Calculated properties

We ran GGA-PBEsol on TaNbN (space group P3m1) and found that its density of states within about 0.2 eV of the Fermi level is 0.380 states/eV per atom and its mean Fermi velocity is 6.367 10⁵ m/s.
We ran LAK on Ca2SnSb (space group Amm2) and found that its density of states within about 0.2 eV of the Fermi level is 0.529 states/eV per atom and its mean Fermi velocity is 4.961 10⁵ m/s.
We ran optB88-vdW on Al3FeLu2 (space group R-3m) and found that its density of states within about 0.2 eV of the Fermi level is 0.802 states/eV per atom, its spin polarisation near the Fermi level is -23.26 % and its largest spin moment on one atom is 2.060 μB.
When InSn (space group P63/mmc) is calculated with r2SCAN meta-GGA, the energy of formation is 0.11 eV per atom.
We ran GGA-PBE on Mo2W3 (space group C2/m) ((010) biaxial strain, ε = -1%) and found that its calculated band gap is 0.00 eV.
We ran GGA-PBEsol on CdPb3Se2Te2 (space group R3m) ([11-20], [1-100] shear strain component = +0.75%) and found that its hole mass (harmonic mean over directions) is 0.274 m_e, its energy relative to the unstrained cell is 0.104 meV/atom and its shear stress is 0.153 GPa.
We ran DFT-LDA on AlTi (space group P-6m2) ((11-20) biaxial strain, ε = +0.8%) and found that its density of states within about 0.2 eV of the Fermi level is 1.273 states/eV per atom and its mean Fermi velocity is 2.892 10⁵ m/s.
When MnSe (space group P63/mmc) (at 4 GPa) is calculated with revPBE (remark: not the ground state), the density of states within about 0.2 eV of the Fermi level is 0.572 states/eV per atom, the mean Fermi velocity is 4.276 10⁵ m/s, the spin polarisation near the Fermi level is 13.96 % and the largest spin moment on one atom is 3.940 μB.
When Na5CoSO2 (space group P4/mmm) is calculated with GGA-PBE, the lattice constant a is 4.630 Å, the lattice constant c is 8.030 Å, the density is 2.296 g/cm³ and the mean distance to the nearest neighbour is 2.211 Å. Experimentally, Na5CoSO2 (P4/mmm) has a = 4.598, c = 8.056 Å (diffraction).
We ran r2SCAN meta-GGA on Al3C4Ti3 (space group P3m1) and found that its density of states within about 0.2 eV of the Fermi level is 0.468 states/eV per atom.
We ran rev-vdW-DF2 on Ge2Ga2Te5 (space group R3m) and found that its volume is 27.3 Å³ per atom.
We ran DFT-LDA on Sn3SSe5 (space group P3m1) (+2% biaxial strain in the (0001) plane, other dimensions held) and found that its calculated band gap is 0.29 eV. Experiment gives unstrained Sn3SSe5 (alloy, P-3m1) an optical gap of 1.41 eV (300 K, piezoreflectance).
We ran GGA-PBEsol on MgCdSSe (space group R3m) (+2.25% uniaxial strain along [11-20], other dimensions held) and found that its mean electron mass is 0.15 electron masses.
When a free-standing 2D crystal of NbSSe is calculated with GGA-PBEsol, the mean distance to the nearest neighbour is 2.500 Å, the height between the outermost atoms is 3.223 Å, the lattice constant a is 3.361 Å and the mean distance from the Nb site to its 6 nearest neighbours is 2.524 Å.
When Co2NiSi4Ti2 (space group P3m1) ((11-20) biaxial strain, ε = +1.5%) is calculated with MACE-MPA-0 (machine-learned potential), the volume is 14.0 Å³ per atom.
We ran revPBE on CN2Ti3 (space group I4/mmm) (fixed Hf3CN2 cell) and found that its density of states within about 0.2 eV of the Fermi level is 0.448 states/eV per atom.
When fluorite-type NiSi2 (+1.2% uniaxial strain parallel to [001]) is calculated with GGA-PBEsol (remark: without LO-TO splitting), the top optical phonon is 335 cm⁻¹.
When Ge3N8Si3 (space group Pm) (ε_biax = +2.4% in the (001) plane, all other strains zero) is calculated with GGA-PBE, the hole mass (harmonic mean over directions) is 1.224 m_e and the mean in-plane stress, positive in tension is 10.46 GPa.
We ran PET-OMat-S+D3(BJ) (machine-learned potential) on a free-standing 2D crystal of HfS2Se2Zr (biaxially strained in plane by -1%) and found that its lowest optical phonon at the zone centre (negative if imaginary) is 51.62 cm⁻¹.
We ran GGA-PBEsol on a free-standing 2D crystal of GeSb4SnTe8 and found that its electron affinity is 4.34 eV.
We ran GGA-PBEsol on As5Ga3In2 (space group C2) (-2.4% uniaxial strain parallel to [100]) and found that its energy relative to the unstrained cell is 3.572 meV/atom and its uniaxial stress, positive in tension is -1.859 GPa.
We ran PBE+D3(BJ) on AlLiTe2 (space group R3m) and found that its volume is 28.4 Å³ per atom.
We ran GGA-PBEsol on MoReS2Se2 (space group P-6m2) (remark: doubtful: it includes the strain energy of another functional's geometry) and found that its energy of formation is -0.54 eV per atom.
We ran GGA-PBEsol on GeO2Pb (space group Cmc21) and found that its lowest optical phonon at the zone centre (negative if imaginary) is -75.01 cm⁻¹.